DFT results

BaLa2ZnSe5 (I4/mcm) by PET-MAD-S 1.6 (machine-learned potential) => incompressibility 51 GPa
post-perovskite MgSiO3, -1% uniaxial deformation along [010] by GGA-PBEsol => cell volume per atom 8.1 Å³/atom [measured: unstrained MgSiO3 (Pbca): volume = 10.41 Å³/atom (diffraction)]
merenskyite (PdTe2), -1.5% uniaxial deformation along [0001] by PBEsol+DMFT => maximum long-time d-shell magnetic moment in the paramagnetic phase 0.018 μB, maximum equal-time d-shell moment 0.812 μB, mass enhancement m*/m 1.018
ZrTiPt (P4/nmm) by HSE => E_f -0.78 eV/atom